DFT results

CsHSe, slab cut parallel to the (100) plane, about 10 Å thick (on the ordered crystal's own axes) by optB86b-vdW => IP 4.2 eV
KNaCu2Te2 (space group P-3m1), (11-20) surface, 6.6 Å film by SCAN+rVV10 => IP 4.5 eV
(100) KGeNO surface (space group Pca2_1, No. 29), 8.6 Å film by r²SCAN+rVV10 => IP 4.9 eV
(11-20) TlCoBiCl6 surface (space group P312, No. 149), 13.4 Å film by DFT-r2SCAN => IP 6.2 eV
Mg2SeTe (space group I-42d), (110) surface, 17.5 Å film by HISS => IP 6.8 eV
zinc-blende AlAs (space group F-43m), (110) surface, 8.0 Å film by DFT-PBEsol => IP 5.4 eV; vs lab value: AlAs (F-43m): ionisation energy 6 eV
ceria (CeO2), (111) facet, 12.5 Å film by r²SCAN-L => IP 6.3 eV; vs lab value: CeO2 (Fm-3m): ionisation energy 7.55 eV (film, (111) face, photoelectron spectroscopy)
(001) Bi2SO6 surface (space group C2/c, No. 15), 11.7 Å film by DFT-r2SCAN => IP 6.0 eV
(001) LaCrF6 surface (space group Fm-3m, No. 225), 4.2 Å film by DFT-HSE06 => IP 7.5 eV
(101) BaMgBiH surface (space group P4/nmm, No. 129), 8.4 Å film by DFT-PBEsol => IP 4.4 eV
(001) La2WN4 surface (space group Fddd, No. 70), 16.4 Å film by r²SCAN+SOC => IP 5.1 eV
(11-20) Ba2TlPCl2 surface (space group P-6m2, No. 187), 8.9 Å film by WC => IP 2.9 eV